Q: What does hybrid DFT (HSE06) give for trigonal AuInSe2 (space group P3m1)?
A: The calculated Eg is 0.00 eV.

Q: What does HSE06@PBE give for tetragonal LaLuMgO4 (space group I4mm)?
A: The calculated Eg is 4.65 eV.

Task: estimate the BLYP result for tetragonal CoFe2Pd5 (space group P4/mmm) (ε_biax = +1.5% in the (100) plane, all other strains zero).
Answer: calculated Eg 0.00 eV

Task: estimate the HSE06@PBE result for BiSbO4 (space group Cmmm).
Answer: calculated Eg 1.91 eV

Q: What does rev-vdW-DF2 give for trigonal B3Ga3N5P (space group P3m1) (keeping the Al3B3N5P lattice)?
A: The calculated Eg is 0.00 eV.

Q: What does DFT-PBEsol give for monoclinic Ir5Mo7Pt3W (space group Pm) (-1% strain applied along the [001] axis)?
A: The calculated Eg is 0.00 eV.

Task: estimate the GFN1-xTB (tight binding) result for orthorhombic ordered Zr0.25Ti0.75O2 (space group C222) ((100) in-plane biaxial strain of -1.2%).
Answer: calculated Eg 1.72 eV

Experiment gives BiKS2 (R-3m) an optical gap of 1.55 eV (at room temperature, by diffuse reflectance, on a powder).
Task: estimate the PBE0@PBE result for rhombohedral BiKS2 (space group R-3m).
Answer: calculated Eg 2.75 eV

Experimentally, CrTaO4 (alloy, P42/mnm) has a band gap of 2.82 eV (UV-vis diffuse reflectance).
Q: What does PBE0 give for CrTaO4 (space group I41md) (spins ferromagnetic)?
A: The calculated Eg is 4.51 eV.

Q: What does DFT-PBEsol give for Ga2InN3 (space group R3)?
A: The calculated Eg is 0.82 eV.

Task: estimate the DFT (LDA) result for hexagonal Co6TaW (space group P-6m2) (uniaxial strain ∥ [0001]: -3%, transverse dimensions constant).
Answer: calculated Eg 0.00 eV

Q: What does PBE+rVV10L give for orthorhombic CSn2Te6 (space group C222) (under 3 GPa pressure)?
A: The calculated Eg is 0.00 eV.

Q: What does WC give for Sr2ScNbO6 (space group I4/m) (+1.5% uniaxial strain along [100])?
A: The calculated Eg is 2.88 eV.

Q: What does PBE0 give for In2CS (space group P3m1)?
A: The calculated Eg is 1.13 eV.

Experimentally, MoSSe (P3m1) has a band gap of 1.96 eV (film, 1 layer, 13 K, scanning tunnelling spectroscopy).
Task: estimate the GFN1-xTB (tight binding) result for 3R-MoSSe (remark: doubtful: it relaxed to a cell whose proportions differ from the given one's by over 8%).
Answer: calculated Eg 1.05 eV

Measurements on MoS2Se2W (alloy, P63/mmc) find an optical gap of 1.74 eV (nanostructure, UV-Vis absorbance).
Task: estimate the PBE+D3(BJ) result for monoclinic MoS2Se2W (space group Cm) ((100) in-plane biaxial strain of +1%).
Answer: calculated Eg 0.58 eV

Experiment gives RbCaF3 (Pm-3m) a band gap of 10.9 eV.
Task: estimate the DFT (LDA) result for RbCaF3 (space group Pm-3m).
Answer: calculated Eg 6.60 eV

Task: estimate the DFT (r2SCAN) result for orthorhombic B6Mo5 (space group Cmmm) (ε_biax = +3% in the (001) plane, all other strains zero).
Answer: calculated Eg 0.00 eV

Task: estimate the DFT (LDA) result for monoclinic Cd4HgS2Te3 (space group Cm) ((100) in-plane biaxial strain of +1%).
Answer: calculated Eg 0.00 eV

In experiments on unstrained O2Zr (phase not stated), the band gap is 5.8 eV (indirect).
Q: What does hybrid DFT (HSE06) give for orthorhombic O2Zr (space group Pca2_1) (ε_biax = +2% in the (100) plane, all other strains zero)?
A: The calculated Eg is 5.38 eV.

Q: What does DFT-PBEsol give for a 2D form of HfTe2 (keeping the VTe2 lattice)?
A: The calculated Eg is 0.00 eV.

Task: estimate the DFT (r2SCAN) result for a 2D form of HfS2Se2Ti.
Answer: calculated Eg 0.19 eV

Q: What does DFT-PBE give for orthorhombic Mo3Se2Te6W (space group Imm2)?
A: The calculated Eg is 0.70 eV.

Task: estimate the r²SCAN+rVV10 result for CoSi (space group Pnma).
Answer: calculated Eg 0.00 eV